{"formula": "ZrSiC2", "sg": "P3m1", "case": "Sc_{Zr} (site 1 of 2), on 1 of 8 sublattice sites", "xc": "r2SCAN", "substitution energy [eV]": 0.95}
{"formula": "hcp Ir", "xc": "r2SCAN", "volume [Å³/atom]": 14.4, "measured": "Ir (Fm-3m): volume 14.15 Å³/atom (diffraction)"}
{"formula": "Cs2SnBr2I4(1 1 0) surface", "sg": "Imm2", "case": "film thickness 13.7 Å", "xc": "HSE06@PBE", "calculated band gap [eV]": 1.49, "measured": "Cs2SnBr2I4 (alloy, Fm-3m): optical gap 1.4 eV (film, UV-vis-NIR absorption edge)"}
{"formula": "orthorhombic PtSi(0 0 1) surface", "sg": "Pnma", "case": "film thickness 12.0 Å", "xc": "r2SCAN", "surface energy [J/m2]": 1.61}
{"formula": "half-Heusler ScNiSb(1 1 0) surface", "case": "film thickness 4.3 Å", "xc": "r2SCAN", "mean distance to the nearest neighbour [Å]": 2.429, "distance between the film's outermost nuclei [Å]": 2.407, "shortest distance between two atoms [Å]": 2.334}
{"formula": "Co-Cu compound CoCu", "sg": "P-3m1", "xc": "MEAM (force field)", "volume [Å³/atom]": 11.5}
{"formula": "γ-MoC", "sg": "P-6m2", "case": "(11-20) surface, 4.3 Å film", "xc": "PBE", "density of states within about 0.2 eV of the Fermi level [states/eV per atom]": 0.630}
{"formula": "lanthanum boride LaB6", "sg": "Pm-3m", "case": "neutral La_{i}, supercell size: 28 atoms, chemical potential limit: La-rich", "xc": "PBE+D3(BJ)", "remark": "doubtful: it includes the strain energy of another functional's geometry", "defect formation energy [eV]": 9.08}